DFT results

DFT (PBEsol) run on K2MnCl4Br2 (I4/mmm, tetragonal), +1.2% strain applied along the [001] axis finished: maximum site-projected spin moment = 2.877 Bohr magnetons, MAE (positive for easy axis) = -0.039 meV atom⁻¹, K_u = -0.241 MJ/m³, atomic orbital magnetic moment (most magnetic element) = -0.004 Bohr magnetons, total energy per atom referenced to zero strain = 0.126 meV atom⁻¹, longitudinal stress in uniaxial tension (+) or compression (−) = 0.173 GPa
HSE06 hybrid DFT run on Ga4Al3P2As5 (Imm2), at 2 GPa finished: unit-cell parameter a = 3.939 Å, b-axis length = 3.939 Å, unit-cell parameter c = 38.96 Å, density ρ = 4.376 g/cc, ⟨d_NN⟩ = 2.403 Å, smallest first-neighbour distance of phosphorus = 2.370 Å
HSE06 hybrid DFT run on CuZn2P2O8 (P-1, triclinic), -1.2% equibiaxial strain in (100) finished: calculated E_g = 3.81 eV
DFT (PBEsol) run on tantalum zinc tin carbide Ta4ZnSnC2 (P-6m2, hexagonal) finished: electronic density of states near the Fermi level (within about 0.2 eV) = 0.499 states/eV per atom
SOGGA11 run on Cs3H2F (Cmcm, orthorhombic) finished: calculated E_g = 3.27 eV
r2SCAN meta-GGA run on USAs (P4/nmm, tetragonal) finished: net magnetic moment μ = 0.89 μ_B/atom; vs lab value: saturation moment per atom = 0.39 μB (4.2 K, spontaneous moment from easy-axis magnetisation)
r2SCAN meta-GGA run on yttrium scandium aluminum nitride YSc2Al2N5 (I4/mmm, tetragonal) finished: heat of formation = -1.59 eV atom⁻¹
r2SCAN+rVV10 run on GaAl5P4As2 (Cm, monoclinic) (remark: doubtful) finished: electron effective mass m* = 0.42 m₀
r2SCAN meta-GGA run on cesium potassium tin arsenide CsKSn2As2 (P3m1, trigonal) finished: Θ_D (elastic) = 198.2 K
HSE06 hybrid DFT run on indium aluminum antimonide In6AlSb7 (R3m, rhombohedral) finished: calculated E_g^dir = 0.493 eV
r2SCAN+D3(BJ) run on TaPt2S3Se3 (Cm, monoclinic), +1.2% equibiaxial strain in (100) finished: electronic density of states near the Fermi level (within about 0.2 eV) = 0.492 states/eV per atom, total energy per atom referenced to zero strain = 1.523 meV atom⁻¹, average in-plane stress (tensile positive) = 0.952 GPa
GLLB-SC run on Sn2H2Cl4 (P21/c, monoclinic), pressurized to 0.5 GPa finished: m_h* (harmonic average over directions) = 1.747 m₀
r2SCAN meta-GGA run on ordered Pd2Al1.5Ga1.5 (Pm, monoclinic), Pm ordering, 50% unlike pairs finished: mean atomic volume = 16.0 Å^3/atom
r2SCAN+D3(BJ) run on C2N2O6S2 (C2/c), at 3 GPa finished: lowest q = 0 optical phonon frequency ν_opt (minus sign if imaginary) = 70.14 cm⁻¹
rev-vdW-DF2 run on mercury nitride HgN6 (P21/c, monoclinic) finished: heat of formation = 0.65 eV atom⁻¹; vs lab value: HgN6 (Pca21): formation enthalpy = 133 kcal/mol (single crystal, 298 K)
GAM run on Pb3Si3N8 (P-6, hexagonal) finished: elastic stiffness coefficient c44 = 46.33 GPa, Poisson's ratio (Voigt–Reuss–Hill average) = 0.267, longitudinal sound velocity v_l (polycrystalline) = 4.922 km s⁻¹, isotropic aggregate V_S = 2.777 km s⁻¹, Θ_D (elastic) = 378.0 K
r2SCAN meta-GGA run on Cs2SnF2Br4 (C2/m, monoclinic) finished: calculated E_g^dir = 2.853 eV
r2SCAN meta-GGA run on indium copper oxide InCuO (P21/m, monoclinic), pressurized to 1.5 GPa finished: unit-cell parameter a = 6.147 Å, b-axis length = 5.607 Å, unit-cell parameter c = 6.298 Å, density ρ = 6.504 g/cc, ⟨d_NN⟩ = 1.996 Å, smallest first-neighbour distance of copper = 1.830 Å
DFT-LDA run on Sc2IrCo (P4/mmm) finished: mean atomic volume = 15.0 Å^3/atom
DFT (PBEsol) run on Mn3FeZn12 (Im-3m) (remark: doubtful) finished: maximum site-projected spin moment = 2.613 Bohr magnetons
PET-OMat-S+D3(BJ) (machine-learned potential) run on magnesium gallium sulfide Mg2Ga2S5 (P-3m1, trigonal), +2% equibiaxial strain in (0001) finished: mean atomic volume = 20.5 Å^3/atom
vdW-DF3-opt2 run on Ag2HgGeTe2S2 (C2, monoclinic) (remark: doubtful: it includes the strain energy of another functional's geometry) finished: heat of formation = -0.14 eV atom⁻¹
DFT (PBEsol) run on Hf2Si (I4/mcm), +3% uniaxial strain along [100] finished: electronic density of states near the Fermi level (within about 0.2 eV) = 0.412 states/eV per atom, total energy per atom referenced to zero strain = 10.87 meV atom⁻¹, longitudinal stress in uniaxial tension (+) or compression (−) = 6.354 GPa
DFT (PBEsol) run on HfCuSi2 (P4/nmm) finished: mean atomic volume = 14.8 Å^3/atom